First-principles data

Formula & Space group & System & Functional & Remark & Result & expt. \\
\hline
LuYTl2Te3S & Pm & - & TPSS & doubtful: it includes the strain energy of another functional's geometry & formation energy -1.2 eV atom⁻¹ & - \\
CsCl-type NiMn & - & uniaxially strained by +0.8% along [110] & MEAM (force field) & - & lowest optical-branch frequency at the BZ center (negative for an imaginary mode) 298.2 cm-1 & - \\
Y2C electride & R-3m & -0.8% biaxial strain in the (0001) plane & optB88-vdW & - & volume per atom 22 Å3/atom & unstrained Y2C (R-3m): volume = 22.71 Å³/atom (diffraction) \\
Sc3TlIn2Te6 & C2/m & - & DFT-LDA & - & calculated bandgap energy 0.0 eV & - \\